| compound | symmetry | system | theory | remark | result | experiment |
|---|---|---|---|---|---|---|
| InAl4AsPSb3 | Cm | - | CAM-B3LYP | - | calculated band gap 4.46 eV | - |
| monoclinic ordered Ta₀.₅Nb₀.₅Ge₂ | C2/m | (010) facet, 10.1 Å thick | r2SCAN+SOC | doubtful: it includes the strain energy of another functional's geometry | surface energy 1.99 J/m2 | - |
| tetragonal scandium zirconium sulfide ScZrS | P4/nmm | (100) facet, 7.2 Å thick | r2SCAN+SOC | doubtful: it includes the strain energy of another functional's geometry | surface energy 1.47 J/m2 | - |
| LaBiO4 | - | (001) film, about 10 Å thick (on the ordered crystal's own axes), with Se for the outermost O | HSE06 | - | ionization energy 6.29 eV | - |
| orthorhombic cesium rubidium arsenide CsRbAs₃ | Fmmm | - | PBEsol | - | formation energy -0.40 eV/atom | - |
| Ba4CuZn | P4/mmm | (110) surface, 11.3 Å film | mBEEF | - | density of states within about 0.2 eV of the Fermi level 1.063 states/eV per atom | - |
| CeSi2 | I41/amd | (110) surface, 5.7 Å film | r2SCAN+SOC | doubtful: the average over energy may be far from the value at the Fermi level itself, and can even change the other way | density of states within about 0.2 eV of the Fermi level 2.336 states/eV per atom | - |
| Sn4GeSSe9 | Cm | - | PET-MAD-S 1.6+D3(BJ) (machine-learned potential) | - | lowest optical phonon at the zone centre (negative if imaginary) 41.17 cm⁻¹ | - |
| trigonal TaW₃SSe₇ | P3m1 | neutral Se vacancy (VSe) (site 6 of 7), 36-atom supercell, elemental reference states | HSE06 | doubtful: it includes the strain energy of another functional's geometry | formation energy 3.36 eV | - |
| cubic ordered AlAs₀.₇₅P₀.₂₅ | Pm3̄m | - | PBEsol | - | formation energy -0.25 eV/atom | - |
| NaCl-type YS | - | (001) facet, 16.4 Å thick | PBEsol | - | surface energy 0.70 J/m2 | - |
| monoclinic ordered Ga₀.₆Al₀.₄As | Cm | - | r2SCAN | - | lattice constant a 6.944 Å; lattice constant b 20.05 Å; lattice constant c 4.010 Å | - |
| 2H-WTe2 | P63/mmc | Hf substituting for W, 1 in 8 | HSE06 | - | calculated widest gap near the Fermi level 0.210 eV; calculated gap between filled and empty levels 0.038 eV | WTe2 (Pmn21): band gap = 0.07 eV (nanostructure, 1 layer, micro-focus laser ARPES at 30-40 K) |
| rhombohedral ordered Sn₀.₅Ge₀.₅Se₀.₂₅Te₀.₇₅ | R3m | neutral Se vacancy (VSe), supercell of 32 atoms | HSE06 | doubtful | calculated gap between filled and empty levels 0.091 eV | - |
| cobalt selenide CoSe₂ | - | (100) film, approx. thickness 9 Å, Te instead of the outermost Se | LDA | - | work function 4.84 eV | - |
| Cu2GeS2Se | Imm2 | (010) surface, 22.4 Å film | HSE06 | - | ionization energy 5.21 eV | - |